First-principles data

MgTe (#136), at 1.5 gigapascals; r²SCAN; calculated band-gap energy: 3.23 eV; vs experiment: MgTe (phase not stated) at ambient pressure: band gap = 3.5 eV (approximate value)
Ga2SrP2 (#166); r2SCAN50+SOC (remark: doubtful); calculated band-gap energy: 2.37 eV
In4PAs3 (#12); HSE06; calculated band-gap energy: 0.00 eV
Al2CaS4 (#97); r2SCANh; calculated band-gap energy: 4.73 eV; vs experiment: Al2CaS4 (Fddd): band gap = 4.63 eV (single crystal, 300 K, optical energy gap)
Sn7C (#215), +3% shear, axes [001] and [110]; HSE06; calculated band-gap energy: 0.00 eV
RuYNaH6 (#216); HSE06; calculated band-gap energy: 3.95 eV
MoTaN2 (#25); HSE06; calculated band-gap energy: 0.00 eV
Mn3Cu (Pm-3m); HISS; calculated band-gap energy: 0.00 eV
CoTeI (#59), under uniaxial strain of +2.4% in the [100] direction; OFR2; calculated band-gap energy: 0.00 eV
cubic CeO2, +1.5% shear, axes [001] and [110]; r2SCANh; calculated band-gap energy: 3.09 eV; vs experiment: unstrained CeO2 (fluorite, Fm-3m): band gap = 3.2 eV (single crystal, UV-visible absorption)
GaInLi2O4 (#82), at 6 gigapascals; B3PW91; calculated band-gap energy: 4.31 eV
Al2BAs3 (#119), (001) biaxial strain, ε = +1.5%; HSE06; calculated band-gap energy: 1.55 eV
B4P2NSb (P-4m2); GFN1-xTB (tight binding); calculated band-gap energy: 1.21 eV
Zn2SrP2 (#164); HSE06@PBE; calculated band-gap energy: 1.51 eV; vs experiment: optical gap = 1.7 eV (an indirect gap, at an unstated temperature, from a diffuse-reflectance Tauc plot, on a powder)
AgHg2AlTe4 (I-42m), at 1.5 GPa; OFR2; calculated band-gap energy: 0.44 eV
VMo2ZrSi4 (#25); r²SCAN; calculated band-gap energy: 0.00 eV
Al2In2PSb3 (#156); LDA; calculated band-gap energy: 0.00 eV
Ba2N2F (#15), (001) biaxial strain, ε = -2%; r2SCAN+SOC; calculated band-gap energy: 0.00 eV
Hg2SeTe (#25), at the lattice parameters of Cd2SeTe; ωB97X (remark: doubtful: the run may have ended in a false, metastable or unconverged electronic or spin state); calculated band-gap energy: 1.41 eV
Al3Pt (#11); HISS; calculated band-gap energy: 0.00 eV
LiCaN (Pnma); HSE12; calculated band-gap energy: 2.68 eV
AuKC2 (#131); HISS; calculated band-gap energy: 3.21 eV
Al4Te4BrClI2 (P1); GW (G0W0 from r2SCAN); calculated band-gap energy: 3.54 eV
Ga4PAsSb2 (#82); M06-SX; calculated band-gap energy: 1.44 eV
In2SrBaN2 (#74); PBEsol; calculated band-gap energy: 0.00 eV
WMoSc2Mg2O8 (#12); HSE06 (remark: not the ground state); calculated band-gap energy: 1.84 eV
WIn6O12 (#148), -3.6% strain along the [0001] axis, no transverse cell relaxation; PBE0; calculated band-gap energy: 4.71 eV
AgCu2Ni9 (#12); HSE06; calculated band-gap energy: 0.00 eV
D019 Al3Y (#194); vdW-DF-cx; calculated band-gap energy: 0.00 eV
MoCu3N4 (#31); HSE06; calculated band-gap energy: 0.00 eV
hexagonal FeGe (P6/mmm), -3.6% uniaxial strain along [1-100], other dimensions held; PBEsol+SOC; calculated band-gap energy: 0.00 eV; vs experiment: unstrained FeGe (hexagonal kagome (CoSn type), P6/mmm): band gap = 0 eV (metallic, no gap)
SeAs2O6F2 (P-3); LDA; calculated band-gap energy: 2.66 eV